First-principles data

GGA-PBEsol gives Si5CGe4 (R3m, #160) ([0001] axis strained uniaxially by -3%) a lowest zone-centre optic mode frequency (negative when imaginary) of 56.35 cm^-1.

PET-OMat-S (machine-learned potential) predicts that NaLiNi2O4 (P-1, #2) has a B0 of 109 GPa.

LDA gives AgInSe2 (P3m1, #156) (remark: doubtful: it includes the strain energy of another functional's geometry) an E_f of -0.25 eV per atom. When AgInSe2 (I-42d) is measured, the formation enthalpy is -0.6265 eV/atom.

rVV10 gives Bi2Te5 (C2/m) an a of 14.77 Å, a cell parameter along the b axis of 4.394 Å, a c of 9.812 Å, a density of 6.824 g/cm3, an average nearest-neighbor distance of 3.032 Å and a conventional unit-cell parameter β of 126.2 deg.

MACE-MPA-0+D3(BJ) (machine-learned potential) gives Ga3BP4 (P-4m2, #115) ((001) biaxial strain, ε = +0.75%) an energy relative to the unstrained structure of 0.697 meV/atom and a mean in-plane normal stress in the tension-positive convention of 0.841 GPa.

GGA-PBEsol gives GeSe2O6 (P21/c, #14) (remark: without LO-TO splitting) a highest phonon wavenumber at q = 0 (without LO–TO splitting) of 812 cm^-1.

GGA-PBEsol predicts that Ba2SnOS3 (Immm, #71) has an E_f of -1.68 eV per atom.

r2SCAN+SOC predicts that In2B4As3Sb3 (P3m1, #156) has an atomic volume of 20.5 A^3/atom.

PBEsol+D3(BJ) gives CaSbO2Cl (P21/m, #11) ((001) biaxial strain, ε = -1%) an atomic volume of 17.7 A^3/atom.

GGA-PBEsol predicts that ordered Zn0.75Cd0.25Sn2 (Pm-3m, #221) has an E_f of 0.06 eV per atom.

MACE-MPA-0 (machine-learned potential) predicts that TiSiO4 (F-43m) (remark: without LO-TO splitting) has a highest phonon wavenumber at q = 0 (without LO–TO splitting) of 1008 cm^-1.

HSE gives TiWB2 (Amm2, #38) a calculated VBM–CBM gap of 0.00 eV.

optB86b-vdW predicts that HfNbC (Pmn21) has an atomic volume of 15.1 A^3/atom.

HSE predicts that Ca4Ta2O9 (P63/m, #176) has a lowest zone-centre optic mode frequency (negative when imaginary) of -79.92 cm^-1.

HISS gives 1T-TiTe2 (P-3m1, #164) (shear strain of +4.5% between the [1-100] and [11-20] directions) a calculated VBM–CBM gap of 0.00 eV. Measurements on unstrained TiTe2 (P-3m1) find a band gap of 0 eV (metallic, no gap).

BEEF-vdW gives TiRu5 (Cmmm, #65) a near-Fermi-level density of states (DOS, window half-width ≈ 0.2 eV) of 1.152 states/eV per atom.